First-principles data

Task: estimate the PET-OMat-S (machine-learned potential) result for Co2PtNi (Cmmm) (-2.25% uniaxial strain along [001]).
Answer: E(ε) − E(0) 6.378 meV atom⁻¹ and tension-positive uniaxial stress -7.769 GPa

Task: estimate the GW (G0W0@PBE) result for 2H-WSe2 (-1.2% [0001] uniaxial strain) (remark: doubtful).
Answer: calculated minimum direct band gap 1.865 eV
Measurements on unstrained WSe2 (2H, P63/mmc) find a smallest direct gap of 1.71 eV (77 K, A exciton transition energy, exciton binding not added).

Task: estimate the MACE-MPA-0 (machine-learned potential) result for NiCdInZn (P4mm, #99).
Answer: compression modulus 76 GPa

Task: estimate the MACE-MPA-0+D3(BJ) (machine-learned potential) result for ZrGe2SiO8 (P3m1).
Answer: atomic volume 22.6 Å³/atom

Q: What does PET-OMat-S (machine-learned potential) give for SnSe (P42/mmc, #131)?
A: The atomic volume is 31.2 Å³/atom.
In experiments on SnSe (Fm-3m), the volume is 27.27 Å³/atom (diffraction).

Task: estimate the PBE result for Tb2Ni2In (P4/mbm).
Answer: unit-cell parameter a 7.396 angstrom and c-axis lattice parameter 3.686 angstrom

Q: What does PBEsol give for wurtzite GaN (-0.5% [0001] uniaxial strain)?
A: The atomic volume is 11.3 Å³/atom.
As measured, unstrained GaN (P63mc) has a volume of 11.52 Å³/atom (diffraction).

Q: What does EAM (force field) give for CoAuCu (P3m1, #156) (under an applied pressure of 7.5 GPa)?
A: The atomic volume is 13.0 Å³/atom.

Task: estimate the PBE+U result for Mn4CrSbO8 (C2).
Answer: atomic volume 12.5 Å³/atom

Q: What does SevenNet-0 (machine-learned potential) give for Sr3ZrIrO7 (I4mm, #107)?
A: The heat of formation is -2.47 eV atom⁻¹.

Task: estimate the r²SCAN+rVV10 result for CrMoC2 (R-3m, #166).
Answer: density of electronic states g(E) within roughly 0.2 eV on either side of the Fermi level 0.409 states/eV per atom, average band velocity magnitude at EF 4.084 10⁵ m/s, near-EF spin polarization 23.03 % and highest spin magnetic moment among all atomic sites 2.220 μB

Task: estimate the PBEsol result for Co7NiSi8 (R3) (+1.5% biaxial strain in the (0001) plane, other dimensions held).
Answer: calculated VBM–CBM gap 0.00 eV

Q: What does PBE give for GdCo2Ge2 (I4/mmm)?
A: The atomic volume is 16.1 Å³/atom.

Q: What does PBE give for hexagonal close-packed Rh?
A: The wavenumber of the lowest-lying optical phonon at the Brillouin zone centre (negative if imaginary) is 149.6 cm^-1.

Q: What does LDA give for zincblende SiC (+2.4% [001] uniaxial strain)?
A: The electron effective mass m* is 0.30 mₑ.
When unstrained SiC (zincblende, F-43m) is measured, the electron mass is 0.31 m_e.

Task: estimate the PBE result for WCrGe2Si2 (Amm2, #38) (biaxially strained by -2% in the (100) plane).
Answer: atomic volume 13.4 Å³/atom

Task: estimate the RPBE result for RuCuAl (F-43m).
Answer: atomic volume 15.6 Å³/atom

Task: estimate the vdW-DF-C09 result for Rb2Se3 (Cmc21, #36) (-0.75% [010] uniaxial strain).
Answer: mh* (harmonic average over directions) 1.246 mₑ, E(ε) − E(0) 0.132 meV atom⁻¹ and tension-positive uniaxial stress -0.180 GPa

Q: What does SevenNet-l3i5 (machine-learned potential) give for ZrGeO4 (I41/a) (+2.25% uniaxial strain along [001])?
A: The E(ε) − E(0) is 3.395 meV atom⁻¹ and the tension-positive uniaxial stress is 4.370 GPa.

Q: What does HSE06@PBE give for AgInI2 (I4/mcm, #140) (biaxially strained by +1% in the (110) plane)?
A: The calculated minimum direct band gap is 1.359 eV.

Task: estimate the PBEsol result for Li3La (Pm-3m).
Answer: density of electronic states g(E) within roughly 0.2 eV on either side of the Fermi level 1.576 states/eV per atom, average band velocity magnitude at EF 1.415 10⁵ m/s and energy relative to the Fm-3m phase 81.41 meV atom⁻¹

Q: What does PBE give for Ba2TiSnO6 (Fm-3m, #225)?
A: The calculated VBM–CBM gap is 2.64 eV.

Task: estimate the PBEsol result for LiInHf2O6 (Pmm2, #25).
Answer: longest O bond length in the first coordination shell 2.302 angstrom

Q: What does PW91 give for Ge5Si7 (P3m1)?
A: The electron effective mass m* is 0.24 mₑ.